Simulation summary

* hexagonal KSe (space group P6<sub>3</sub>/mmc): r²SCAN+D3(BJ) (remark: doubtful) one-third of the trace of the high-frequency dielectric tensor 3.791, directionally averaged long-wavelength refractive index 1.947
* monoclinic Na<sub>4</sub>H<sub>2</sub>O<sub>2</sub>BrCl (space group Pm): r²SCAN+D3(BJ)-ATM one-third of the trace of the high-frequency dielectric tensor 2.450, directionally averaged long-wavelength refractive index 1.565
* monoclinic Mg<sub>2</sub>Ge<sub>3</sub>O<sub>8</sub> (space group C2/m): GGA-PBEsol one-third of the trace of the high-frequency dielectric tensor 3.557, directionally averaged long-wavelength refractive index 1.886
* delafossite CuAlO<sub>2</sub> (space group R-3m): LDA one-third of the trace of the high-frequency dielectric tensor 5.710, directionally averaged long-wavelength refractive index 2.390, Δn (n<sub>e</sub> − n<sub>o</sub>) -0.352 [experiment: electronic permittivity 5.1 (single crystal, in the basal plane, fit to refractive-index dispersion from interference fringes)]
* monoclinic MgBe<sub>2</sub>Se<sub>3</sub> (space group Cc): r²SCAN one-third of the trace of the high-frequency dielectric tensor 5.153, directionally averaged long-wavelength refractive index 2.270
* orthorhombic Cs<sub>2</sub>AuSb (space group Cmcm): GGA-PBEsol (remark: doubtful) one-third of the trace of the high-frequency dielectric tensor 7.522, directionally averaged long-wavelength refractive index 2.743
* rhombohedral Sb<sub>6</sub>O<sub>8</sub>S (space group R-3): r²SCAN one-third of the trace of the high-frequency dielectric tensor 6.496, directionally averaged long-wavelength refractive index 2.549
* rhombohedral CdSnO<sub>3</sub>, -1.5% uniaxial strain along [11-20]: GGA-PBEsol (remark: doubtful) one-third of the trace of the high-frequency dielectric tensor 4.968, directionally averaged long-wavelength refractive index 2.229
* hexagonal BaCdPH (space group P6<sub>3</sub>mc), on the lattice of BaCaPH: r²SCAN (remark: doubtful) one-third of the trace of the high-frequency dielectric tensor 8.035, directionally averaged long-wavelength refractive index 2.835
* BaScAgTe2Se (space group Cmcm): r²SCAN (remark: doubtful) one-third of the trace of the high-frequency dielectric tensor 8.676, directionally averaged long-wavelength refractive index 2.946
* cubic Fr<sub>2</sub>TlInI<sub>6</sub> (space group Fm-3m): r²SCAN one-third of the trace of the high-frequency dielectric tensor 4.673, directionally averaged long-wavelength refractive index 2.162, Δn (n<sub>e</sub> − n<sub>o</sub>) 0.000
* LiRb2Cs3Sb2 (space group R-3m, no. 166): GGA-PBEsol (remark: doubtful) one-third of the trace of the high-frequency dielectric tensor 7.004, directionally averaged long-wavelength refractive index 2.647
* monoclinic Cd<sub>2</sub>Sn<sub>3</sub>O<sub>8</sub> (space group C2/m): SOGGA (remark: doubtful) one-third of the trace of the high-frequency dielectric tensor 4.412, directionally averaged long-wavelength refractive index 2.101
* Mg3ZnSTe3 (space group Pmm2): r²SCAN one-third of the trace of the high-frequency dielectric tensor 5.336, directionally averaged long-wavelength refractive index 2.310
* trigonal BaPbBO<sub>3</sub>Br (space group P3): r²SCAN one-third of the trace of the high-frequency dielectric tensor 3.138, directionally averaged long-wavelength refractive index 1.771, Δn (n<sub>e</sub> − n<sub>o</sub>) -0.025
* KAgF2 (space group P63/mmc), +3% biaxial strain in the (11-20) plane: r²SCAN one-third of the trace of the high-frequency dielectric tensor 2.546, directionally averaged long-wavelength refractive index 1.595
* monoclinic ordered Cs<sub>0.5</sub>Rb<sub>0.5</sub>LiZnS<sub>2</sub> (space group C2): GGA-PBEsol one-third of the trace of the high-frequency dielectric tensor 4.599, directionally averaged long-wavelength refractive index 2.144
* monoclinic ordered MgSn<sub>0.5</sub>Ge<sub>0.5</sub>N<sub>2</sub> (space group Pc): GGA-PBEsol one-third of the trace of the high-frequency dielectric tensor 5.568, directionally averaged long-wavelength refractive index 2.360
* Rb4BeAs2 (space group R-3m): r²SCAN (remark: doubtful) one-third of the trace of the high-frequency dielectric tensor 4.231, directionally averaged long-wavelength refractive index 2.057
* orthorhombic Ca<sub>2</sub>CdS<sub>3</sub> (space group Immm): r²SCAN+D3(BJ)-ATM (remark: doubtful) one-third of the trace of the high-frequency dielectric tensor 5.634, directionally averaged long-wavelength refractive index 2.374
* tetragonal ordered CuAl<sub>0.5</sub>Ga<sub>0.5</sub>S<sub>2</sub> (space group I-4): GGA-PBEsol (remark: doubtful) one-third of the trace of the high-frequency dielectric tensor 7.763, directionally averaged long-wavelength refractive index 2.786
* monoclinic Sc<sub>2</sub>S<sub>2</sub>O<sub>6</sub>ClF (space group Pm): r²SCAN+D3(BJ) one-third of the trace of the high-frequency dielectric tensor 3.027, directionally averaged long-wavelength refractive index 1.740
* triclinic BaGe<sub>2</sub>O<sub>5</sub> (space group P-1): r²SCAN one-third of the trace of the high-frequency dielectric tensor 3.876, directionally averaged long-wavelength refractive index 1.969
* tetragonal BaSiClF<sub>5</sub> (space group I4mm): r²SCAN one-third of the trace of the high-frequency dielectric tensor 1.937, directionally averaged long-wavelength refractive index 1.392, Δn (n<sub>e</sub> − n<sub>o</sub>) 0.064
* Cd2Mg2STe3 (space group P3m1): GGA-PBEsol (remark: doubtful) one-third of the trace of the high-frequency dielectric tensor 6.632, directionally averaged long-wavelength refractive index 2.575
* CaO (space group Pm-3m): GGA-PBEsol one-third of the trace of the high-frequency dielectric tensor 4.579, directionally averaged long-wavelength refractive index 2.140, Δn (n<sub>e</sub> − n<sub>o</sub>) 0.000 [experiment: CaO (Fm-3m): electronic permittivity 3.28 (square of refractive index); CaO (lime, Fm-3m): refractive index 1.84 (average index)]
* trigonal ordered Cd<sub>0.5</sub>Zn<sub>0.5</sub>S<sub>0.25</sub>Te<sub>0.75</sub> (space group P3m1): HLE16 (remark: doubtful) one-third of the trace of the high-frequency dielectric tensor 5.831, directionally averaged long-wavelength refractive index 2.415
* Na2AgI3 (space group Immm): GGA-PBEsol one-third of the trace of the high-frequency dielectric tensor 4.614, directionally averaged long-wavelength refractive index 2.148
* zincblende MgSe: r²SCAN+D3(BJ) one-third of the trace of the high-frequency dielectric tensor 4.244, directionally averaged long-wavelength refractive index 2.060, Δn (n<sub>e</sub> − n<sub>o</sub>) 0.000 [experiment: MgSe (phase not stated): refractive index 2.48 (at 589 nm); MgSe (rock-salt, Fm-3m): electronic permittivity 5.95]
* rhombohedral FrInSe<sub>2</sub> (space group R-3m): GGA-PBEsol (remark: doubtful) one-third of the trace of the high-frequency dielectric tensor 7.738, directionally averaged long-wavelength refractive index 2.782
* orthorhombic BeCd<sub>3</sub>Se<sub>2</sub>Te<sub>2</sub> (space group Fmm2): PBEsol+D3(BJ) (remark: doubtful) one-third of the trace of the high-frequency dielectric tensor 8.387, directionally averaged long-wavelength refractive index 2.896
* La7GaO12 (space group P1): GGA-PBEsol one-third of the trace of the high-frequency dielectric tensor 4.780, directionally averaged long-wavelength refractive index 2.186